Computed values

crystal & space group & system & measured & method & remark & result \\
\hline
VSn2S2Se4 & No. 8 & biaxial ε∥ = +0.75%, (001) plane & - & LDA & - & electronic DOS in a window of about ±0.2 eV centered on the Fermi energy 0.582 states/eV per atom; DOS spin polarization near EF 50.81 %; maximum site-projected spin moment 0.862 Bohr magnetons \\
SrCaZr2O6 & No. 123 & - & - & SevenNet-0+D3(BJ) (machine-learned potential) & - & ΔEf -3.23 eV per atom \\
TiPdSi2 & P21/m & +2.4% biaxial strain in the (100) plane, other dimensions held & - & TPSS & - & electronic DOS in a window of about ±0.2 eV centered on the Fermi energy 0.336 states/eV per atom \\
lithium chromium oxide & No. 12 & - & - & LDA & - & ρ_calc 4.684 g/cm³; mean nearest-neighbour distance 1.971 Å; a-axis length 4.740 Å; unit-cell parameter b 2.867 Å; cell parameter along the c axis 5.009 Å; β (conventional cell) 108.7 degrees \\
ordered Hf0.5Zr0.5S2 & - & nanosheet & - & PBE & - & orientationally averaged effective hole mass (harmonic average) 0.261 m₀ \\
Li4Fe2SiGe & No. 164 & - & - & PBE & - & maximum site-projected spin moment 2.270 Bohr magnetons \\
calcium fluoride & No. 225 & biaxial ε∥ = +2%, (001) plane & unstrained CaF2 (fluorite, Fm-3m): highest zone-centre phonon = 320 cm⁻¹ (Raman spectroscopy) & PBE & without LO-TO splitting & highest-frequency Γ mode without LO–TO splitting 312 1/cm \\
CeO2 & P42/mnm & - & - & r²SCAN & doubtful: it includes the strain energy of another functional's geometry & energy difference ΔE with respect to the fluorite structure 166.6 meV/atom \\
ordered Cd0.25Zn0.75O & No. 160 & biaxial ε∥ = -0.75%, (0001) plane & Cd0.25Zn0.75O (alloy, P63mc): band gap = 2.46 eV (film, near-band-edge luminescence) & optB88-vdW & - & theoretical band gap 0.23 eV \\
tin monoxide & - & nanosheet & - & PBE+D3(BJ) & - & ionization energy 5.44 eV \\
Au2Ag3Pd3In2 & No. 6 & Pm-ordered, unlike-pair fraction 67% & - & PBEsol & - & theoretical band gap 0.00 eV \\
ZrTi6N7 & R-3m & +0.75% uniaxial strain along [1-100] & - & PBE & - & cell parameter along the c axis 52.05 Å; ρ_calc 5.663 g/cm³; mean nearest-neighbour distance 2.140 Å; minimum first-shell distance around Zr 2.254 Å; maximum distance from Zr to its first-shell neighbors 2.259 Å; mean transverse strain ε_trans -0.188 % \\
Al2SbBr & Cm & - & - & PBE+D3 & - & electron band mass 0.49 m₀ \\
SnWO5 & No. 8 & at 2.5 GPa & - & PBEsol & - & theoretical band gap 2.07 eV \\
CsLiTaNbO6 & No. 160 & - & - & LDA & - & mean atomic volume 12.9 Å³/atom \\
ordered Cd0.5Hg0.5Te & No. 156 & biaxial ε∥ = +1%, (0001) plane & - & TPSS & - & mean atomic volume 36.9 Å³/atom \\